BiInO3 (Pnma): calculated and measured properties

### Volume
| source | value | notes |
|---|---|---|
| PBEsol+D3 | 13.79 Å³/atom | calculated |
| PET-OMAD-S+D3(BJ) (machine-learned potential) | 13.38 Å³/atom | calculated |
| HSE06 | 13.67 Å³/atom | calculated |
| GAM | 14.59 Å³/atom | calculated |
| r2SCAN | 13.74 Å³/atom | calculated |
| rev-vdW-DF2 | 13.92 Å³/atom | calculated |
| r2SCANh | 13.61 Å³/atom | calculated |
| PBEsol | 13.66 Å³/atom | calculated |
| LDA | 13.5 Å³/atom | calculated |
| MACE-MPA-0 (machine-learned potential) | 14.19 Å³/atom | calculated |
| SevenNet-l3i5 (machine-learned potential) | 14.2 Å³/atom | calculated |
| HSE06+D3 | 13.31 Å³/atom | calculated |
| PBE | 14.15 Å³/atom | calculated |
| HSE12 | 13.56 Å³/atom | calculated |
| expt. | 13.99 Å³/atom | diffraction |